DFT results

Measurements on TiS2 (P-3m1) find a volume of 19.14 Å³/atom (diffraction). 1T-titanium disulfide was studied in r2SCAN+rVV10, where its V/N equals 19.2 Å³ per atom.